{"formula": "ordered Hf0.5Zr0.5O2", "sg": "Pc", "case": "neutral interstitial zirconium, 24-atom cell, from the pure elements", "xc": "DFT-PBE", "defect formation enthalpy ΔH_f [eV]": 4.68}
{"formula": "SnGe3Si2N8", "sg": "Pm", "case": "boron incorporated on the germanium sublattice (site 1 of 3), 1 in 6", "xc": "optB86b-vdW", "remark": "doubtful", "total spin magnetic moment of the cell [μB]": 0.345, "largest on-site spin moment [μB]": 0.107}
{"formula": "HfZrTi2O8", "sg": "I-4m2", "xc": "DFT-PBE", "average high-frequency dielectric constant": 5.077}
{"formula": "CoNiGeSi(001) surface", "sg": "P21", "case": "4.6 Å film", "xc": "DFT-PBE", "surface energy γ [J/m²]": 1.10}
{"formula": "Ga3AsSb2(11-20) surface", "sg": "P3m1", "case": "6.3 Å film", "xc": "DFT-PBEsol", "surface energy γ [J/m²]": 0.59}
{"formula": "ScInGa2Al2N6", "sg": "Cm", "xc": "rSCAN", "remark": "doubtful: it includes the strain energy of another functional's geometry", "energy of mixing ΔE_mix (reference states: ScGa3Al2N6 and ScIn3Al2N6, both in space group Cm) [meV/atom]": 16.49}
{"formula": "Na6ZnSn2(010) surface", "sg": "C2/m", "case": "8.1 Å film", "xc": "DFT-PBEsol", "workfunction [eV]": 3.18}
{"formula": "LaNi2SiGe", "sg": "I4mm", "case": "(110) surface, 4.1 Å film", "xc": "DFT-r2SCAN", "workfunction [eV]": 3.82}
{"formula": "CsMn2P2", "sg": "I4/mmm", "case": "selenium incorporated on the phosphorus sublattice, 1 in 10", "xc": "DFT-PBE", "density of states within about 0.4 eV of the Fermi energy [states/eV per atom]": 0.694, "spin polarization near the Fermi level [%]": -56.40, "total spin magnetic moment of the cell [μB]": 17.87, "largest on-site spin moment [μB]": 1.930}
{"formula": "orthorhombic GeS", "sg": "Pnma", "case": "ultrathin sheet, 3 layers", "xc": "rev-vdW-DF2", "calculated band gap [eV]": 1.33, "observed": "GeS (Pnma): band gap = 1.6 eV (nanostructure, 60 layers, absorption edge)"}
{"formula": "byströmite (MgSb2O6)", "case": "nitrogen incorporated on the oxygen sublattice (site 1 of 2), 1 in 24", "xc": "r²SCAN+D3(BJ)-ATM", "calculated widest band gap in the vicinity of the Fermi level [eV]": 1.914, "calculated HOMO-LUMO energy gap ΔE_HL [eV]": 1.914, "observed": "undoped MgSb2O6 (P42/mnm): optical gap = 4.05 eV (the middle of three measurements from 3.86 to 4.3 eV, at an unstated temperature)"}
{"formula": "B3 MgTe(110) surface", "case": "11.5 Å film", "xc": "DFT-PBE", "surface energy γ [J/m²]": 0.32}